Computed values

Pt2SeS (space group No. 115)
functional: r2SCAN meta-GGA
atomic volume: 20.1 Å³ per atom

Mn13Fe2 (space group No. 2)
functional: r2SCAN meta-GGA
atomic volume: 14.1 Å³ per atom

Cu2ZnGeSe2S2 (space group C2)
functional: r2SCAN meta-GGA
atomic volume: 20.1 Å³ per atom

La3Cu2 (space group No. 148)
functional: r2SCAN meta-GGA
atomic volume: 27.4 Å³ per atom

CuIrO4 (space group No. 65)
functional: r2SCAN meta-GGA
atomic volume: 10.2 Å³ per atom

sulvanite-type copper niobium sulfide
functional: B3LYP
atomic volume: 22.9 Å³ per atom
measured: volume = 20.80 Å³/atom (294 K, diffraction)

Zr4V4Ni3Ru (space group No. 38)
functional: r2SCAN meta-GGA
atomic volume: 15.5 Å³ per atom

GeSb4Se7 (space group No. 164)
functional: r2SCAN+rVV10
atomic volume: 26.3 Å³ per atom